DFT results

monoclinic NbTi₃O₈ in C2/m, #12, biaxially strained by -3% in the (001) plane; GFN1-xTB (tight binding); volume 9.2 Å³/atom
cubic Ba₄HfZr₃O₁₂ in Im3̄m, #229, biaxially strained by +2% in the (001) plane; DFT-LDA; volume 14.8 Å³/atom
trigonal NiAl₂ in P3̄m1, #164, biaxially strained by +1% in the (0001) plane; DFT (r2SCAN); lattice constant a 2.797 Å; lattice constant c 6.035 Å; density 4.574 g/cm³; mean distance to the nearest neighbour 2.459 Å; shortest distance from Al to its first shell of neighbours 2.459 Å; longest distance from Al to its first shell of neighbours 2.459 Å
Pb2ZrTiO6 in Fm-3m; hybrid DFT (HSE06); calculated smallest direct gap 3.880 eV
Ag2InSn in Cmmm; PET-MAD-S 1.6 (machine-learned potential); volume 20.9 Å³/atom
tetragonal HfO₂; revPBE (remark: doubtful: it includes the strain energy of another functional's geometry); formation energy -3.22 eV/atom [observed: HfO2 (phase not stated): formation enthalpy -1110 kJ/mol]
wurtzite Si₀.₅Ge₀.₅, uniaxially strained by +1.2% along [112̄0]; GFN1-xTB (tight binding); calculated band gap 0.30 eV [observed: Si0.5Ge0.5 (alloy, amorphous): optical gap 1.43 eV (film, hydrogenated a-Si,Ge:H, about 50 at.% Ge, magnetron sputtered, Tauc plot)]
rhombohedral In₂CO in R3̄m, #166; DFT (PBEsol); lowest optical phonon at the zone centre (negative if imaginary) -69.11 cm⁻¹
trigonal ordered Ga₀.₅Al₀.₅N in P3m1, #156, biaxially strained by -0.8% in the (112̄0) plane; DFT (PBE); strain normal to the (11-20) plane 0.502 %
trigonal GeSc₃SbSe₇ in P3m1, #156; rev-vdW-DF2; density 4.991 g/cm³; mean distance to the nearest neighbour 2.706 Å; lattice constant a 3.910 Å; lattice constant c 22.16 Å; mean distance from the Sc site to its 6 nearest neighbours 2.739 Å
β-LaSc₃B₄O₁₂, -3% strain along [11̄00], no Poisson relaxation; DFT (PBEsol); electron effective mass 5.25 m_e
orthorhombic FeB₄ in Pnnm, #58, 7.5 GPa; DFT (PBE); volume 7.0 Å³/atom [observed: FeB4 (Pnnm) at ambient pressure: volume 7.28 Å³/atom (diffraction)]
rhombohedral ScNbC₂ in R3̄m, #166, biaxially strained by -1% in the (0001) plane; DFT (PBEsol); density of states within about 0.2 eV of the Fermi level 0.157 states/eV per atom; mean Fermi velocity 5.449 10⁵ m/s; energy relative to the unstrained cell 3.764 meV/atom; mean in-plane stress, positive in tension -5.286 GPa
MgCu4Sn in F-43m, at 4 GPa; DFT (PBEsol); volume 13.7 Å³/atom
Al2Cu in C2/m, +0.5% biaxial strain in the (001) plane; DFT (r2SCAN); volume 14.2 Å³/atom [observed: unstrained Al2Cu (I4/mcm): volume 14.96 Å³/atom (diffraction)]
monoclinic ordered Hf₀.₅Zr₀.₅O₂ in Pc, #7, uniaxially strained by +1.6% along [010]; DFT (PBE) (remark: doubtful); electron effective mass 2.09 m_e